First-principles data

Within r2SCAN, Ca1 Eu1 Fe4 Si4 in #65 ((010)-plane biaxial strain: -3%, cell clamped out of plane) (remark: doubtful: it relaxed to a cell whose proportions differ from the given one's by over 8%) is found to have a N(E) within ~0.2 eV of E_F of 0.556 states/eV per atom, a spin polarization near E_F of 66.40 %, a largest atomic spin magnetic moment of 6.662 μB, a strain-induced change in total energy of 23.00 meV atom⁻¹ and a mean in-plane normal stress in the tension-positive convention of -8.380 GPa.
Within HSE06, Bi1 In3 Ni2 in #42 (in the unit cell of Ag2In3Bi) (remark: doubtful: this method may have relaxed the cell to another structure than the given one) is found to have a N(E) within ~0.2 eV of E_F of 0.433 states/eV per atom.
Hf1 Ir1 Si1 in #189 was studied in MS2, where its N(E) within ~0.2 eV of E_F equals 0.444 states/eV per atom.
Within HSE06, InGe2Te3 in Immm (-1.5% biaxial strain in the (001) plane) is found to have a N(E) within ~0.2 eV of E_F of 0.256 states/eV per atom.
Co1 Cu1 In1 in #107 was studied in optB88-vdW, where its N(E) within ~0.2 eV of E_F equals 0.707 states/eV per atom and its mean Fermi speed equals 2.933 10⁵ m/s.
Fe4 Ni1 Pt1 in #65 (biaxial ε_∥ = -1.6%, (001) plane) was studied in PBEsol, where its N(E) within ~0.2 eV of E_F equals 0.929 states/eV per atom, its spin polarization near E_F equals -25.52 %, its largest atomic spin magnetic moment equals 2.572 μB, its strain-induced change in total energy equals 2.812 meV atom⁻¹ and its mean in-plane normal stress in the tension-positive convention equals -2.284 GPa.
Au1 In1 S1 Se1 in #99 was studied in LDA, where its N(E) within ~0.2 eV of E_F equals 0.231 states/eV per atom.
Cl4 I2 Mn1 V1 in #12 was studied in r2SCAN+rVV10 (remark: doubtful), where its N(E) within ~0.2 eV of E_F equals 0.437 states/eV per atom.
Au3 Cu1 in #59 was studied in LDA, where its N(E) within ~0.2 eV of E_F equals 0.302 states/eV per atom.
VSn in P213 (on the lattice of VGe) was studied in r2SCAN, where its N(E) within ~0.2 eV of E_F equals 0.485 states/eV per atom, its arithmetic mean of the Voigt and Reuss shear moduli equals 79.19 GPa, its aggregate Young's modulus Y (VRH) equals 219.5 GPa, its stiffness matrix element C11 equals 441.2 GPa, its stiffness matrix element C12 equals 261.6 GPa and its stiffness matrix element C44 equals 72.82 GPa.
Nb3 W3 Zr2 in #71 (shear strain of +2.4% between the [100] and [001] directions) was studied in HSE06, where its N(E) within ~0.2 eV of E_F equals 0.776 states/eV per atom, its strain-induced change in total energy equals 2.116 meV atom⁻¹ and its shear stress equals 1.523 GPa.
tantalum disulfide (TaS2) in #166 was studied in MS-PBEl, where its N(E) within ~0.2 eV of E_F equals 0.500 states/eV per atom.
Ca2 Cu1 Ge1 Ni3 Si1 in #156 was studied in HSE06, where its N(E) within ~0.2 eV of E_F equals 0.425 states/eV per atom.
Ni1 Pt3 in #123 (uniaxial [001] strain of +1.6%) was studied in vdW-DF-C09, where its N(E) within ~0.2 eV of E_F equals 1.621 states/eV per atom, its mean Fermi speed equals 3.138 10⁵ m/s, its spin polarization near E_F equals -22.93 % and its largest atomic spin magnetic moment equals 0.688 μB.
Co5 Ru1 W2 in #38 was studied in r2SCAN+rVV10, where its N(E) within ~0.2 eV of E_F equals 0.848 states/eV per atom.
Within r2SCAN, Pt3 Ru1 Si4 V2 in #115 (15 GPa) is found to have a N(E) within ~0.2 eV of E_F of 0.421 states/eV per atom, a spin polarization near E_F of -16.34 % and a largest atomic spin magnetic moment of 1.602 μB.
Pb1 Rh1 Sc3 Si1 Y3 in #174 ((0001)-plane biaxial strain: -3.6%, cell clamped out of plane) was studied in PBEsol (remark: doubtful: the average over energy may be far from the value at the Fermi level itself, and can even change the other way), where its N(E) within ~0.2 eV of E_F equals 1.008 states/eV per atom.
Within r2SCAN, Al1 Ru7 in #187 is found to have a N(E) within ~0.2 eV of E_F of 0.759 states/eV per atom.
Au5 Sn1 in #10 was studied in PBEsol, where its N(E) within ~0.2 eV of E_F equals 0.319 states/eV per atom, its arithmetic mean of the Voigt and Reuss shear moduli equals 18.49 GPa, its aggregate Young's modulus Y (VRH) equals 53.17 GPa, its ν_VRH equals 0.438, its speed of sound (longitudinal, polycrystalline) equals 3.134 km s⁻¹ and its polycrystalline transverse sound velocity equals 1.041 km s⁻¹. In experiments on Au5 Sn1 (R3), the Young's modulus is 62 GPa (resonance). In experiments on Au5 Sn1 (R32), the Poisson's ratio is 0.4 (resonance).
Within PBEsol, Sc5BiSe4 in Immm (+0.5% biaxial strain in the (001) plane) is found to have a N(E) within ~0.2 eV of E_F of 0.548 states/eV per atom, a strain-induced change in total energy of 0.503 meV atom⁻¹ and a mean in-plane normal stress in the tension-positive convention of 0.719 GPa.
Within PBEsol, Ga1 In3 O1 in #221 (in the unit cell of Y3GaO) is found to have a N(E) within ~0.2 eV of E_F of 0.532 states/eV per atom, a stiffness matrix element C11 of 76.28 GPa, a stiffness matrix element C12 of 66.79 GPa and a stiffness matrix element C44 of -10.66 GPa.
Within PBEsol, Pd5 Se1 Y1 in #123 (uniaxial [001] strain of +1.5%) is found to have a N(E) within ~0.2 eV of E_F of 0.447 states/eV per atom, a strain-induced change in total energy of 0.822 meV atom⁻¹ and a uniaxial stress (+ tensile, − compressive) of 1.293 GPa.
Within r2SCAN, Nb4 Ta5 in #139 (+3% axial strain along [001] at fixed cross-section) is found to have a N(E) within ~0.2 eV of E_F of 1.392 states/eV per atom, a strain-induced change in total energy of 12.60 meV atom⁻¹ and a uniaxial stress (+ tensile, − compressive) of 7.490 GPa.
Within r2SCAN, HfTa4C4P in I4/mmm is found to have a N(E) within ~0.2 eV of E_F of 0.324 states/eV per atom.
Within HSE06, Mn2 Ni2 Pd1 Pt1 in #123 (4 GPa) is found to have a N(E) within ~0.2 eV of E_F of 0.331 states/eV per atom, a spin polarization near E_F of -34.96 % and a largest atomic spin magnetic moment of 4.070 μB.
Within r2SCAN, Zr2NiAu3 in P4mm is found to have a N(E) within ~0.2 eV of E_F of 0.383 states/eV per atom.
LiCuAg3Zn4 in Imm2 was studied in GAM, where its N(E) within ~0.2 eV of E_F equals 0.276 states/eV per atom.
Within SOGGA, Co1 Fe4 Sb4 in #87 is found to have a N(E) within ~0.2 eV of E_F of 0.909 states/eV per atom, a spin polarization near E_F of -43.67 % and a largest atomic spin magnetic moment of 2.334 μB.
Co1 Lu1 in #63 was studied in SCAN (remark: doubtful: the average over energy may be far from the value at the Fermi level itself, and can even change the other way), where its N(E) within ~0.2 eV of E_F equals 0.892 states/eV per atom.
Bi2 O6 Zn1 in #5 was studied in PBEsol, where its N(E) within ~0.2 eV of E_F equals 0.198 states/eV per atom.
Fe1 Ni1 Pd1 in #187 was studied in HISS, where its N(E) within ~0.2 eV of E_F equals 0.202 states/eV per atom, its spin polarization near E_F equals 5.19 %, its largest atomic spin magnetic moment equals 3.404 μB and its relative energy vs. the C2/m polymorph equals 140.8 meV atom⁻¹.
Within WC, YCoF6 in R-3 (remark: doubtful: the average over energy may be far from the value at the Fermi level itself, and can even change the other way) is found to have a N(E) within ~0.2 eV of E_F of 0.766 states/eV per atom.